Simulation summary

Within HSE06, InSiS3 (P-31m, #162) is found to have a calculated band gap of 2.0 eV. Pb4Au (Ccce, #68) was studied in r²SCAN, where its shear modulus G equals 9 GPa and its E-modulus equals 25 GPa. MoN (P6_3/mmc, #194) was studied in PBEsol, where its compression modulus equals 384 GPa. Experiment gives MoN (P63mc) a bulk modulus of 360 GPa (polycrystal, ultrasonic velocities). AgGd2RbS4(130) (Cmcm, #63) was studied in r²SCAN+rVV10, where its VBM depth below vacuum equals 4.9 eV. Within r²SCAN, Bi5In4Ba5(001) (P4nc, #104) is found to have an adsorption energy of the undissociated H2O molecule with the r²SCAN meta-GGA of -0.75 eV. Co4Fe3 (I4/mmm, #139) was studied in r²SCAN, where its RMS Fermi velocity v_F,rms equals 7.41 10⁵ m/s, its plasma energy along the a direction equals 6.86 eV, its plasma frequency along the b axis equals 6.86 eV and its unscreened plasma frequency along c equals 6.68 eV. Within HSE06, Ag4SnSe5 (P21/c) is found to have a calculated band gap of 0.6 eV. InSiTe3(0001) (P-31m, #162) was studied in r²SCAN, where its VBM depth below vacuum equals 5.5 eV. Ni5Se4O12Br2 (P-1, #2) was studied in r²SCAN+U, where its compression modulus equals 58 GPa. NbTi5C4 (C2/m, #12) (compare: mixture) was studied in RPBE, where its V_0 (RPBE) equals 12.60 Å³/atom, its formation energy computed using the RPBE functional equals -0.665 eV/atom and its maximum atomic moment m_max at the RPBE level equals 0.00 μB. LiAlGeSe4 (I-4) was studied in DD-RSH-CAM with spin-orbit coupling, where its calculated band gap equals 3.1 eV. Within evGW0, baddeleyite-type TaON is found to have a calculated band gap of 3.1 eV. In the lab, it shows a band gap of 2.4 eV (powder, diffuse reflectance). Within the study of doping limits (r²SCAN+rVV10, against HSE06's band edges), HgAg2Se2 (C2/m, #12) is found to have an n-type doping limit below the CBM of 0.02 eV and an E_F − E_V at the p-type doping limit of 0.06 eV. VHfAs (Pnma, #62) was studied in r²SCAN, where its shear modulus G equals 98 GPa and its E-modulus equals 238 GPa. Within r²SCAN+rVV10, TmSmO3 (Pnma, #62) (remark: 4f levels left out) is found to have a calculated band gap of 5.5 eV. VSiO3 (C2/c, #15) was studied in r²SCAN, where its elongation of the equilibrium crystal shape equals 1.34, its flatness of the equilibrium crystal habit equals 1.06, its surface area fraction of the dominant form on the equilibrium crystal shape equals 33 %, its Wulff-averaged surface energy equals 1.36 J/m2 and its formation energy of a 5-nanometer particle equals -2.587 eV/atom. Ag2SiS3 (P2_1/c, #14) was studied in r²SCAN, where its ρ equals 4.38 g/cc, its energy above the convex hull of competing phases equals 3 meV atom⁻¹ and its E_coh per atom equals 3.68 eV/atom. As measured, it has a density of 4.3988 g/cm³ (monoclinic, calculated from X-ray cell). RbGe3As3 (Pnma, #62) was studied in r²SCAN+rVV10, where its enthalpy of formation equals -0.3 eV/atom. Ag4TeS5 (I4/m, #87) was studied in r²SCAN+rVV10, where its enthalpy of formation equals -0.1 eV/atom. Within r²SCAN, Er6DyS8 (Fm-3m, #225) is found to have a cell volume per atom of 21 Å³/atom. SrZnB2O5 (C2) was studied in r²SCAN, where its magnetization M equals 0.0 μB/atom. Nickel at an interstitial site in Ti3La4O12 (R-3, #148) was studied in r²SCAN, against HSE06's band edges, where its donor ionisation energy (E_C − E_D) equals 0.83 eV and its distance of the deepest charge transition level from the closer band edge equals 1.77 eV. Within HSE06, VO5P (P4/n, #85) is found to have a calculated band gap of 3.6 eV. Within r²SCAN, a neutral vacancy on the germanium sublattice in PbGeO3 (R-3, #148) (under germanium-rich conditions) is found to have a ΔE_f of 8.8 eV.